Within PBE, BiCa6Na2SbO12 [R-3] (fixed Na2Sr6BiSbO12 cell) is found to have a calculated band gap of 1.6 eV.
AlCoMnSi [F-43m] (uniaxial [111] strain of +0.75%) was studied in optB88-vdW, where its average volume per atom equals 11 Å³/atom.
HfNiGe [P4/nmm] (on the lattice of PdNiGe) was studied in PBE, where its DOS within ~0.2 eV of EF equals 0.432 states/eV per atom.
Within PET-MAD-S 1.6 (machine-learned potential), PbSi3C4 [Cm] is found to have a GH of 126.2 GPa, an E_Hill of 306.0 GPa, a Poisson's ratio (Voigt–Reuss–Hill average) of 0.213, a speed of sound (longitudinal, polycrystalline) of 7.738 km s⁻¹, a polycrystalline shear wave velocity of 4.675 km s⁻¹ and a θD from elastic constants of 668.3 K.
Within PBE, cubic WO3 (under biaxial strain of +0.75% in the (001) plane) (remark: without LO-TO splitting) is found to have a maximum zone-center phonon frequency (no LO-TO splitting) of 546 cm-1.
GeHfO3 [Pm-3m] was studied in PBE, where its average volume per atom equals 14 Å³/atom.
ScGe2SbTe5 [P3m1] (under biaxial strain of -1.6% in the (0001) plane) was studied in B3LYP (remark: doubtful: it includes the strain energy of another functional's geometry), where its strain-induced change in total energy equals 8.938 meV/atom.
Within PBE, SnSi3Ge4 [P3m1] is found to have a ΔHf of 0.1 eV/atom.
Within PBEsol, rhombohedral TiBaO3 (remark: doubtful) is found to have a directional harmonic mean hole mass ⟨1/mh*⟩⁻¹ of 1.616 mₑ.
Within r2SCAN+D3(BJ), AlSb is found to have a ΔE relative to the WZ phase of -7.76 meV/atom.
Within AM05, luberoite (Pt5Se4) is found to have a calculated band gap of 0.0 eV.
Within PBEsol, CaSrAsI [Pmm2] (fixed SrCaPI cell) (remark: doubtful) is found to have a mean clamped-ion dielectric constant of 5.138 and a polarization-averaged long-wavelength refractive index of 2.267.
Within PBE, TiPbBa2O6 [P4/mmm] (under 8 GPa pressure) is found to have a calculated band gap of 1.1 eV.
Within PET-MAD-S 1.6+D3(BJ) (machine-learned potential), BiTeCl [P63mc] (remark: without LO-TO splitting) is found to have a maximum zone-center phonon frequency (no LO-TO splitting) of 195 cm-1.
Within PBEsol, Al2Mn3Ta3 [R3m] (remark: doubtful: it includes the strain energy of another functional's geometry) is found to have a ΔHf of -0.1 eV/atom.
Y2In2AlN5 [Imm2] (at 9 GPa) was studied in PBE, where its electron effective mass equals 0.23 mₑ.
Within PET-OMAD-S (machine-learned potential), ZnMgPI [P3m1] is found to have an average volume per atom of 28 Å³/atom.
CuCo [R-3m] was studied in PBEsol, where its net spin moment equals 0.8 μ_B/atom.
Within r2SCAN, Nb4CN3 [Cmmm] (+1.5% shear strain between [001] and [100]) is found to have a calculated band gap of 0.0 eV.
Within PBEsol, AlCsO2 [Fd-3m] is found to have an average volume per atom of 17 Å³/atom. In the lab, it shows a volume of 16.60 Å³/atom (diffraction).
Within SevenNet-l3i5+D3(BJ) (machine-learned potential), ScLuO2Br2 [P4mm] is found to have an elastic stiffness constant C44 of 9.87 GPa and a Poisson's ratio (Voigt–Reuss–Hill average) of 0.271.
Within PBEsol, NbTa3N4O4 [Cm] (under biaxial strain of +1% in the (001) plane) is found to have a calculated band gap of 2.0 eV.
Within rev-vdW-DF2, marcasite-type RuSb2 (+2% biaxial strain in (001), no Poisson relaxation) is found to have a wavenumber of the lowest-lying optical phonon at the Brillouin zone centre (negative if imaginary) of 85.00 cm-1.
Within PBE+SOC, PdSn [Pnma] (+1% biaxial strain in the (010) plane) is found to have a calculated band gap of 0.0 eV. Experimentally, unstrained PdSn (B31, Pnma) has a band gap of 0 eV (a metal, no gap).